Simulation summary

Crystal; Symmetry; System; Theory; Remark; Result; measured
tetragonal Ba2HfTiO6; P4/mmm; -; r2SCAN; -; bulk modulus 174 GPa; -
LuScPd4Ag4; Amm2; spin-orbit: if heavy; the Boltzmann equation for a metal (on r2SCAN's electron-phonon coupling, with PBEsol's spin-orbit correction); -; "phonon-limited resistivity at 300 K in r2SCAN, with any correction for spin-orbit coupling 7.53 μΩ cm; phonon-limited resistivity at 300 K along the best direction in r2SCAN, with any correction for spin-orbit coupling 5.00 μΩ cm; ratio of the highest to the lowest resistivity by direction in r2SCAN, with any correction for spin-orbit coupling 2.56; mean free path of electrons at 300 K in r2SCAN, with any correction for spin-orbit coupling 37.7 nm; Drude lifetime of the electrons at 300 K in r2SCAN, with any correction for spin-orbit coupling 45.8 fs; resistivity at 300 K of a square wire 8 nm wide in r2SCAN, with any correction for spin-orbit coupling 16.8 μΩ cm"; -
tetragonal Li2PrGaS4; I-42m; carriers: electrons; a model fitted to full electron-phonon transport (PBEsol, on bands fitted to HSE06's); -; best power factor with electrons, as a mean over directions, by a model fitted to full matrix elements 5.3 μW/(cm K²); -
YRhN2; R-3m; -; r2SCAN; -; magnetic moment 0.00 μB per atom; -
monoclinic AgScO2; P2/c; -; r2SCAN; -; magnetic moment 0.00 μB per atom; -
tetragonal PrRu4B4; P4_2/n; -; r2SCAN; -; volume 12.6 Å³ per atom; -
triclinic Bi2MnFeO6(101) surface; P1; -; r2SCAN; -; surface energy 0.72 J/m²; -
rhombohedral Sn2GeAs2; R-3m; compare: mixture; PBEsol; -; "volume in PBEsol 23.03 Å³ per atom; formation energy in PBEsol -0.009 eV per atom"; -
tetragonal CuBeAuSiTe4; I-4; temperature: 600, bands: hse06, carriers: electrons, doping: 19; strained cells' levels (r2SCAN, without spin-orbit coupling); -; electrons' deformation potential 3.9 eV; -
monoclinic Cs3RbPb2Ge2; C2; temperature: 300; r2SCAN+rVV10; -; lattice thermal conductivity along c at 300 K by the Boltzmann equation in r2SCAN 0.18 W/(m K); -
hexagonal Hf5Ir3B(21-31) surface; P6_3/mcm; -; PBEsol; -; surface energy 2.13 J/m²; -
trigonal ZrW3O8; P3m1; -; r2SCAN+U; -; density 9.12 g/cm³; -
triclinic Th4TiGe4MoN14(110) surface; P1; -; r2SCAN; -; surface energy 1.62 J/m²; -
rhombohedral Co3RhSn3Ge3Te6; R-3; temperature: 300, carriers: electrons, doping: 19; r2SCAN; -; "mobility of electrons at 300 K by AMSET along the second-best axis 40 cm²/(V s); share of polar phonons in the pure crystal's scattering of electrons at 300 K 88 %; rate at which polar phonons scatter electrons in the pure crystal at 300 K 26.4 per ps; mobility with 10¹⁹ electrons per cm³ at 300 K by AMSET 31 cm²/(V s); conductivity with 10¹⁹ electrons per cm³ at 300 K by AMSET 50 S/cm; peak power factor with electrons at 300 K by AMSET along the best axis 46.5 μW/(cm K²)"; -
tetragonal LiZnGeTaN4(123) surface; I-4; -; r2SCAN; may be polar; surface energy 1.89 J/m²; -
PtIn; Pm-3m; -; r2SCAN+rVV10; -; magnetic moment 0.00 μB per atom; -
tetragonal SnGe2Si; I-42d; -; r2SCAN; -; "shear modulus 49 GPa; Young's modulus 118 GPa"; -
cubic BSF7; P2_13; -; a learned potential, harmonic, on a structure that the potential relaxed and DFT didn't; -; "lowest optical phonon at Γ (negative if imaginary) by a learned potential 35 cm⁻¹; highest phonon at Γ without the LO shift by a learned potential 1218 cm⁻¹; lowest phonon among the waves that double the cell (negative if imaginary) by a learned potential 21 cm⁻¹; most imaginary phonon (negative, or 0 if there is none) by a learned potential 0 cm⁻¹; top of the phonon spectrum by a learned potential 1239 cm⁻¹; mean phonon frequency by a learned potential 436 cm⁻¹"; -
tetragonal NbF4(001) surface; I4/mmm; -; r2SCAN+rVV10; -; surface energy 0.23 J/m²; -
CsHg2Cl5; P21/m; (11-1) surface; r2SCAN+rVV10; -; surface energy 0.25 J/m²; -
orthorhombic CuHg2CdGaTe5; C222_1; temperature: 300; r2SCAN+rVV10; -; "lattice thermal conductivity in its best direction at 300 K by the Boltzmann equation in r2SCAN 0.91 W/(m K); mean lattice thermal conductivity with one isotope of each element at 300 K by the Boltzmann equation in r2SCAN 0.75 W/(m K); share of the heat-carrying phonons' scattering that is by four-phonon collisions in r2SCAN with dispersion forces at 300 K 30 %; free path beyond which half of the heat is carried at 300 K by the Boltzmann equation in r2SCAN 8.0 nm; lattice thermal conductivity along a at 300 K by the Boltzmann equation in r2SCAN 0.83 W/(m K); lattice thermal conductivity along b at 300 K by the Boltzmann equation in r2SCAN 0.51 W/(m K)"; -
monoclinic RbSn2B7N7(PF6)F4; Pc; -; HSE06; -; magnetic moment 0.00 μB per atom; -
hexagonal YMnGa; P-62m; -; r2SCAN; -; "shear modulus 53 GPa; Young's modulus 127 GPa"; -
tetragonal Pt2TiO6; P4_2/mnm; -; HSE06; -; calculated least direct gap 2.32 eV; -
triclinic Fe3NiP10S2; P-1; -; PBEsol; -; volume 14.1 Å³ per atom; -
Rb2AgVSe4; Fddd; -; HSE06; -; "calculated least direct gap 2.09 eV; calculated band gap with spin-orbit coupling 1.96 eV"; -
trigonal Ca4YScN4; P3m1; -; r2SCAN; -; "phonon-limited resistivity at 300 K along the best direction in r2SCAN, with any correction for spin-orbit coupling 5.77 μΩ cm; product of density and phonon-limited resistivity at 300 K 26.5 μΩ cm g/cm³"; -
monoclinic Be5Te4S; C2; -; r2SCAN+rVV10; -; formation energy -0.57 eV per atom; -
Ba2AgBi; Fm-3m; -; HSEsol; -; formation energy -0.76 eV per atom; -
trigonal Li3Ag2F4; P-3m1; -; r2SCAN; -; "shear modulus 33 GPa; Young's modulus 87 GPa"; -
monoclinic ZrW2O8; C2/c; -; vdW-DF3-opt2; -; volume 12.6 Å³ per atom; ZrW2O8 (P213): volume = 17.44 Å³/atom (diffraction)
cubic Ga4Si3P4N12; P-43n; -; r2SCAN; -; magnetic moment 0.00 μB per atom; -